First-principles data

Bi4O7 (P-1) by PBEsol → calculated bandgap energy 1.02 eV; vs lab value: band gap 1.82 eV (powder, UV-vis diffuse reflectance)
ordered Sc0.5Al0.5N (P4/mmm), pressure: 6 GPa by SCAN → average volume per atom 9.8 A^3/atom
VTiB2 (Amm2), at 10 GPa by SOGGA11 → average volume per atom 9.9 A^3/atom
AlRu7 (P-6m2) by PET-OMAD-S (machine-learned potential) → heat of formation -0.09 eV atom⁻¹
In3CuN2S2 (P-4m2) by SevenNet-l3i5 (machine-learned potential) → heat of formation -0.21 eV atom⁻¹
ordered Zr0.5Ti0.5As (P-3m1) by LDA → heat of formation -0.95 eV atom⁻¹
RbFrSe4 (C2/m) by PBEsol → heat of formation -0.60 eV atom⁻¹
Li3BrICl (Cc), (100) plane strained biaxially by +1.5% by r²SCAN (remark: without LO-TO splitting) → maximum zone-center phonon frequency (no LO-TO splitting) 357 cm-1